DFT results

titanium dioxide-B by PBEsol -> cell volume per atom 11.8 Å^3/atom; vs experimental value: TiO2 (P42/mnm): volume 10.40 Å³/atom (diffraction)
PtPd2NiSi4 (space group Pm, no. 6) by r2SCAN -> cell volume per atom 14.2 Å^3/atom
InAg3O2 (space group Cmme, no. 67), under an applied pressure of 6 GPa by r2SCAN -> cell volume per atom 16.1 Å^3/atom
geikielite (magnesium titanate), under an applied pressure of 3 GPa by PET-OMAD-S+D3(BJ) (machine-learned potential) -> cell volume per atom 9.8 Å^3/atom; vs experimental value: MgTiO3 (R-3) at ambient pressure: volume 10.25 Å³/atom (diffraction)
HfTiNb2N4 (space group P2/m, no. 10), uniaxial strain ε = -0.5% along [001] by PET-OMat-S (machine-learned potential) -> cell volume per atom 10.9 Å^3/atom
Ca2V2O5 (space group Pbam, no. 55), uniaxial strain ε = -1.2% along [100] by PBE (remark: not the ground state) -> cell volume per atom 11.9 Å^3/atom
SrMgSe2 (space group R-3m) by PBEsol+D3 -> cell volume per atom 24.5 Å^3/atom
hafnium(IV) nitride (Hf3N4) (space group I-43d, no. 220), under biaxial strain of +2.4% in the (001) plane by PBEsol -> cell volume per atom 15.2 Å^3/atom
Ni6MgAlC2 (space group P4/mmm, no. 123), under an applied pressure of 10 GPa by AM05 -> cell volume per atom 10.1 Å^3/atom
WNb2ReS8 (space group Pmm2, no. 25) by r²SCAN+D3(BJ) -> cell volume per atom 18.4 Å^3/atom
alpha-NiS (space group P63/mmc) by PBE -> cell volume per atom 13.4 Å^3/atom; vs experimental value: volume 13.60 Å³/atom (diffraction)
IrPt7Si8 (space group Pm) by r2SCAN -> cell volume per atom 15.0 Å^3/atom